Crystal & Symmetry & Case & Theory & Remark & Total magnetic moment per atom [μB per atom] & measured \\
\hline
V2FeRu & P4/mmm & 1 + 1 superlattice & DFT-r2SCAN & - & 0.4 & - \\
Co2Ni3Pt3Al4 & Pm & 1 + 1 superlattice & DFT-PBEsol & - & 0.2 & - \\
orthorhombic CoMnSi & Pnma & - & DFT-r2SCAN & - & 1.3 & - \\
trigonal Ni₄PdFe & P-3m1 & 2 + 2 superlattice & DFT (LDA) & - & 0.9 & - \\
tetragonal Am₂O₂BrCl & P4mm & 1 + 1 superlattice & DFT-r2SCAN & - & 2.0 & - \\
trigonal MnSeS & P-3m1 & 2 + 2 superlattice & r²SCAN+rVV10 & - & 1.0 & - \\
SrEuCa2Mg2P2As2 & Cm & 1 + 1 superlattice & mBEEF & - & 0.7 & - \\
cubic GaCoMnTi & F-43m & - & DFT-r2SCAN & doubtful & 0.9 & - \\
hexagonal NiCoMn₆ & P-6m2 & 1 + 1 superlattice & DFT-PBEsol & - & 0.0 & - \\
cubic InCoMn₂ & F-43m & - & DFT-PBEsol & not the ground state & 1.9 & saturation moment per atom = 0.475 μB (polycrystal, 5 K, SQUID) \\
tetragonal NiCoWMo & P4/mmm & 2 + 2 superlattice & DFT-HSE06 & - & 0.3 & - \\
monoclinic CrTiLiNaSe₄ & P2 & 2 + 2 superlattice & DFT (LDA) & - & 0.5 & - \\
trigonal CuCo₂Ru₃ & P3m1 & - & MS0 & - & 0.6 & - \\
tetragonal CuUP₂ & P4/nmm & - & DFT-PBEsol & - & 0.5 & CuUP2 (I4/mmm): saturation moment per atom = 0.245 μB (single crystal, magnetisation) \\
tetragonal Al₂ZnAg₄Mn & P4/mmm & - & DFT-r2SCAN & - & 0.5 & - \\
orthorhombic CoPt₂W & Ama2 & - & DFT-r2SCAN & - & 0.4 & - \\
orthorhombic MnCaO₂ & Pmmn & 4 + 4 superlattice & DFT-r2SCAN & not the ground state & 1.2 & - \\
cubic Ni₄CoNb & F-43m & - & MS-B86bl & - & 0.4 & - \\
hexagonal Co₂Cr₂SiGe & P-6m2 & 1 + 1 superlattice & WC & - & 0.6 & - \\
TaFe2Ni2Zn & P-4m2 & 2 + 2 superlattice & mBEEF & - & 0.8 & - \\
cubic Ni₈N & Fm-3m & - & HSE12s & - & 0.8 & - \\
monoclinic Co₂Pt₄WMo & C2/m & 2 + 2 superlattice & DFT-r2SCAN & - & 0.4 & - \\
tetragonal Ga₂NiCo & P4/mmm & 3 + 3 superlattice & DFT-PBEsol & - & 0.0 & - \\
HfFeIr2Co2Al2 & P-4m2 & - & DFT-PBEsol & - & 0.7 & - \\